## chalcopyrite copper gallium diselenide, at p = 4 GPa
DFT-r2SCAN results
remark: without LO-TO splitting
maximum zone-center phonon frequency (no LO-TO splitting): 265 1/cm
experiment: CuGaSe2 (chalcopyrite, I-42d) at ambient pressure: highest zone-centre phonon = 273 cm⁻¹ (single crystal, E mode, Raman)

## SiSn in C2/c, no. 15, -1% equibiaxial strain in (001)
DFT-PBE results
remark: without LO-TO splitting
maximum zone-center phonon frequency (no LO-TO splitting): 464 1/cm

## PbTlPt5 in P4/mmm, no. 123
PET-MAD-S 1.6 (machine-learned potential) results
remark: without LO-TO splitting
maximum zone-center phonon frequency (no LO-TO splitting): 156 1/cm

## AlGaAsSb in R3m, no. 160, +2.4% equibiaxial strain in (0001)
PET-OMAD-S (machine-learned potential) results
remark: without LO-TO splitting
maximum zone-center phonon frequency (no LO-TO splitting): 347 1/cm

## NiAs-type titanium monosulfide
PET-OMAD-S (machine-learned potential) results
remark: without LO-TO splitting
maximum zone-center phonon frequency (no LO-TO splitting): 355 1/cm

## NiVRbO6 in Imma, no. 74
PET-OMat-S (machine-learned potential) results
remark: without LO-TO splitting
maximum zone-center phonon frequency (no LO-TO splitting): 727 1/cm

## TiSi in Cmmm
MACE-MPA-0 (machine-learned potential) results
remark: without LO-TO splitting
maximum zone-center phonon frequency (no LO-TO splitting): 376 1/cm

## silicon clathrate VIII, [001] axis strained uniaxially by +1.2%
DFT-PBE results
remark: without LO-TO splitting
maximum zone-center phonon frequency (no LO-TO splitting): 508 1/cm
experiment: unstrained Si (diamond cubic, Fd-3m): highest zone-centre phonon = 520 cm⁻¹ (single crystal, micro-Raman)